Computed values

crystal; symmetry; theory; formation energy [eV/atom]; measured
orthorhombic Na2PdTe2; Immm; HSE06; -0.82; -
bcc Rb; -; r2SCAN; 0.00; -
monoclinic F4MoNa; P2/c; r2SCAN; -2.73; -
tetragonal CuMnZn; I4mm; PBE; 0.06; -
Ca3Cu2O4Cl2; I4/mmm; r2SCAN+rVV10; -2.29; -
monoclinic LuO4Tl2Y; P2/m; HSE06+D3; -2.51; -
rhombohedral NiO13Te6; R-3; r2SCAN+U; -1.17; formation enthalpy = -2198 kJ/mol (at 298 K, by acid-solution calorimetry)
monoclinic CsHSO4·H2O; P21; r2SCAN+rVV10; -1.51; -